Calculated properties

Nb₃Fe₂Au (space group #123) was studied in r2SCAN, where its magnetic moment per atom equals 0.37 Bohr magnetons per atom.
V2Nb2O7 (space group C2/m) was studied in PBEsol, where its magnetic moment per atom equals 0.40 Bohr magnetons per atom.
Mo4Co3Pt3 (space group P3m1) (on the lattice of Mo4Co3Ni3) was studied in r2SCAN, where its magnetic moment per atom equals 0.52 Bohr magnetons per atom.
Within PBEsol, Fe₅Al₆ (space group #71) is found to have a magnetic moment per atom of 0.39 Bohr magnetons per atom.
Within r2SCAN, CrPdNi₆ (space group #123) is found to have a magnetic moment per atom of 0.35 Bohr magnetons per atom.
CuF₃ (space group #12) was studied in rev-vdW-DF2, where its magnetic moment per atom equals 0.50 Bohr magnetons per atom.
UAsSe (space group #129) was studied in PBEsol, where its magnetic moment per atom equals 0.74 Bohr magnetons per atom. Experimentally, it has a saturation moment per atom of 0.43 μB (4.2 K, spontaneous moment from easy-axis magnetisation).
CeIrAl₄Si₂ (space group #123) was studied in LDA, where its magnetic moment per atom equals 0.01 Bohr magnetons per atom.
Within WC, MnPt₇ (space group #65) is found to have a magnetic moment per atom of 0.52 Bohr magnetons per atom.
Ni₇Ge (space group #187) (under biaxial strain of +3.6% in the (0001) plane) was studied in r2SCAN-L, where its magnetic moment per atom equals 0.37 Bohr magnetons per atom.
Within PBEsol, Cu₅Co₂Ni₅ (space group #12) is found to have a magnetic moment per atom of 0.46 Bohr magnetons per atom.
Within LDA, MnFe₅GeGa (space group #38) ([010] axis strained uniaxially by +1.5%) is found to have a magnetic moment per atom of 1.29 Bohr magnetons per atom.